{"formula": "rhombohedral ClEu2O4P", "sg": "#160", "xc": "r2SCAN+rVV10", "mean atomic volume [Å^3/atom]": 15.6}
{"formula": "tetragonal AsLiMn", "sg": "#129", "xc": "DFT-PBE", "mean atomic volume [Å^3/atom]": 16.4, "experiment": "volume 18.72 Å³/atom (diffraction)"}
{"formula": "cubic GeLiMg2", "sg": "#225", "xc": "DFT-PBE", "mean atomic volume [Å^3/atom]": 19.2}
{"formula": "GaZrSe3", "sg": "P3m1", "xc": "r2SCAN+rVV10", "mean atomic volume [Å^3/atom]": 25.4}